DFT results

SnSi3 (Pmn2_1, #31), +1.8% [010]/[100] shear strain by HSE06 hybrid DFT → computed energy gap 0.7 eV
Ba2BiTaO6 (R-3), +1% biaxial strain in the (0001) plane by HSE06@PBE → computed energy gap 3.7 eV [observed: Ba2BiTaO6 (R-3): band gap = 3.2 eV (film, 40 nm, optical absorption)]
LiNaClBr (R3m, #160), pressurized to 0.5 GPa by GW (G0W0 from PBE) → computed energy gap 7.1 eV
anti-Ruddlesden-Popper Ba4Sb2O (I4/mmm, #139), [110] axis strained uniaxially by -1.5% by DFT (PBE) → computed energy gap 0.6 eV
B3 MgO by GW (G0W0 from PBE) → computed energy gap 5.6 eV [observed: MgO (Fm-3m): band gap = 7.8 eV]
zinc blende AlN by LDA (VWN) → computed energy gap 3.2 eV [observed: band gap = 5.4 eV (zincblende, 0 K)]
BiLi3S3 (R3c, #161) by LAK → computed energy gap 3.2 eV
AlGaPSb (Pmm2, #25) by optB88-vdW → computed energy gap 0.2 eV
HfSiTe (P4/nmm, #129) by optB88-vdW → computed energy gap 0.0 eV
TaGe2 (P6_222, #180), (0001) biaxial strain, ε = +0.75% by DFT (PBE) → computed energy gap 0.0 eV [observed: unstrained TaGe2 (C40, P6222): band gap = 0 eV (a metal, no gap)]
AlB2N3 (C2/m, #12), pressurized to 1 GPa by r2SCAN+rVV10 → computed energy gap 3.4 eV
Co2B (I4/mcm, #140), under biaxial strain of +3% in the (001) plane, other dimensions fixed by DFT (PBE) → computed energy gap 0.0 eV [observed: unstrained Co2B (I4/mcm): band gap = 0 eV (a metal, no gap)]
Sn3HfO8 (Pmmm, #47) by HSEsol → computed energy gap 2.9 eV
VTaO5 (P2_1/m, #11), (001) biaxial strain, ε = +1.2% by rev-vdW-DF2 → computed energy gap 1.8 eV
MnCdPI (Cm, #8), (001) biaxial strain, ε = -1% by DFT-LDA → computed energy gap 0.0 eV
WSTe (R3m, #160), (0001) biaxial strain, ε = +1% by optB88-vdW → computed energy gap 0.5 eV